Calculated properties

At the revTPSS level, Ta<sub>6</sub>Mo [I4/mmm] (at 3 gigapascals) shows a density of states within about 0.2 eV of the Fermi energy of 1.170 states/eV per atom.
According to DFT (PBEsol), LiCdInSe<sub>3</sub> [Cm] (+3% (010) biaxial strain, out-of-plane dimension fixed) has a computed E<sub>g</sub> of 0.91 eV.
According to DD-r2SCANH, Na2ZnSnCl6 [R3] has a computed smallest valence-to-conduction band gap at the same k-point of 5.115 eV.
According to TASK, Ag<sub>2</sub>CdSiS<sub>2</sub>Se<sub>2</sub> [C2] (ε<sub>biax</sub> = +1.6% in the (001) plane) has an electron effective mass m* of 0.22 m_0.
At the DFT (PBEsol) level, Ni<sub>5</sub>Si [Cmmm] (FM) shows a volume per atom of 10.3 Å³/atom.
According to DFT (PBEsol), double perovskite tricalcium tungstate (ε<sub>biax</sub> = +1% in the (100) plane) has a strain energy per atom of 1.691 meV per atom and an average in-plane stress (σ<sub>xx</sub> + σ<sub>yy</sub>)/2 (tensile > 0) of 2.359 GPa.
According to MACE-MPA-0 (machine-learned potential), L21 MnCo<sub>2</sub>Sn (ε<sub>biax</sub> = +1% in the (111) plane) has a volume per atom of 13.6 Å³/atom. As measured, unstrained MnCo2Sn (Fm-3m) has a volume of 13.57 Å³/atom (diffraction).
At the DFT (r2SCAN) level, Hf<sub>2</sub>Nb<sub>2</sub>WC<sub>5</sub> [R3m] (ε<sub>biax</sub> = -0.8% in the (0001) plane) shows a computed E<sub>g</sub> of 0.00 eV.
At the DFT (r2SCAN) level, nickel titanium oxide (NiTiO<sub>3</sub>) [R32] (ε<sub>biax</sub> = -1.5% in the (0001) plane) (remark: not the ground state) shows a lattice strain perpendicular to the (0001) planes of 1.401 %.
According to hybrid DFT (HSE06), LiTiRhPb [F-43m] (cell parameters taken from LiZrRhPb) has a computed smallest valence-to-conduction band gap at the same k-point of 1.842 eV, an arithmetic mean of the Voigt and Reuss shear moduli of 32.49 GPa, a Hill-averaged Young's modulus of 86.98 GPa, a c<sub>11</sub> of 125.8 GPa, a c<sub>12</sub> of 71.90 GPa and a c<sub>44</sub> of 36.80 GPa.
According to DFT (r2SCAN), In<sub>3</sub>Te<sub>2</sub> [R-3m] (at 3 gigapascals) has a volumetric change of -7.021 %.
According to DFT (r2SCAN), ordered Ag<sub>2</sub>Te<sub>0.5</sub>S<sub>2.5</sub> [I4/m] (at 7.5 gigapascals) has a volumetric change of -7.848 %.
According to DFT (PBEsol), Na<sub>2</sub>ScH<sub>5</sub> [P4/mmm] (remark: doubtful: the cell is unstable against strain in DFT) has a c<sub>11</sub> of 36.50 GPa, a c<sub>12</sub> of 1.55 GPa, a c<sub>13</sub> of 2.61 GPa, a c<sub>33</sub> of 83.92 GPa and a c<sub>44</sub> of -26.73 GPa.
According to evGW0@PBEsol, Ga2B3N5 [Cm] (+1.5% biaxial strain in the (010) plane) has a computed E<sub>g</sub> of 3.96 eV.
At the DFT (PBEsol) level, SbTlF6 [R-3] shows a formation energy per atom of -2.27 eV per atom.
According to HSE12s, Ti<sub>2</sub>VMo<sub>2</sub> [R-3m] (at 4 gigapascals) has a density of states within about 0.2 eV of the Fermi energy of 0.979 states/eV per atom.
According to MACE-MPA-0 (machine-learned potential), CaScAg2Ge2 [P-3m1] has a formation energy per atom of -0.48 eV per atom.
At the PET-OMAD-S (machine-learned potential) level, CaPbTe<sub>2</sub> [P4/mmm] shows a c<sub>44</sub> of 11.93 GPa, a Poisson's ratio (Hill) of 0.274, a speed of sound (longitudinal, polycrystalline) of 3.298 km/s, a transverse acoustic velocity v<sub>T</sub> in polycrystalline form of 1.841 km/s and an elastic-constant Debye temperature T<sub>D</sub> of 191.2 K.
According to r2SCAN+rVV10, C<sub>5</sub>H<sub>8</sub>F<sub>4</sub>N<sub>2</sub>O [C2/c] has a directionally averaged hole effective mass (harmonic mean) of 7.566 m_0.
According to hybrid DFT (HSE06), Hf<sub>3</sub>Ga<sub>3</sub>Al<sub>2</sub> [Pmmm] has a lowest ω<sub>opt</sub>(Γ) (< 0 if imaginary) of 91.21 1/cm.
At the WC level, HfCrIr6 [P4/mmm] (remark: doubtful: it includes the strain energy of another functional's geometry) shows a formation energy per atom of -0.49 eV per atom.
According to hybrid DFT (HSE06), RuCo<sub>2</sub>NiRhAl<sub>5</sub> [Amm2] (remark: doubtful) has a volume per atom of 12.3 Å³/atom.
According to PET-OMat-S (machine-learned potential), AuNiS<sub>2</sub> [P6<sub>3</sub>/mmc] has a volume per atom of 17.8 Å³/atom.
At the rVV10 level, ordered TiS<sub>0.5</sub>Se<sub>1.5</sub> [Pmm2] shows a unit cell dimension a of 3.493 angstrom, a unit cell dimension b of 12.54 angstrom, a c-axis length of 6.048 angstrom, a theoretical density of 4.574 g/cc and an avg. NN distance r<sub>NN</sub> of 2.556 angstrom.
At the PET-MAD-S 1.6 (machine-learned potential) level, MgIn<sub>2</sub>HfN<sub>4</sub> [P2/m] shows a B<sub>0</sub> of 198 GPa.
At the PET-OMat-S (machine-learned potential) level, MnFe5Pd2 [I4/mmm] shows a volume per atom of 13.0 Å³/atom.
At the GFN1-xTB (tight binding) level, Pt<sub>2</sub>MoS<sub>4</sub>Se<sub>2</sub> [P-6m2] (remark: doubtful: this method may have relaxed the cell to another structure than the given one) shows a density of states within about 0.2 eV of the Fermi energy of 1.118 states/eV per atom.
According to hybrid DFT (HSE06), Ta5W4Mo [P4/mmm] (-1.5% uniaxial strain along [110]) has a volume per atom of 16.7 Å³/atom.
At the SevenNet-0 (machine-learned potential) level, Zr<sub>7</sub>Mo [P4/mmm] shows a lowest ω<sub>opt</sub>(Γ) (< 0 if imaginary) of 25.95 1/cm.
According to DFT (PBEsol), WMo<sub>2</sub> [P-1] (at 15 gigapascals) has a volume per atom of 14.8 Å³/atom.
According to DFT (PBEsol), MgZn5S3Te3 [P3m1] (-0.75% uniaxial strain along [11-20]) has an electron effective mass m* of 0.13 m_0.
According to DFT (PBEsol), Cr<sub>2</sub>FeGa [F-43m] (remark: doubtful) has a computed E<sub>g</sub> of 0.00 eV.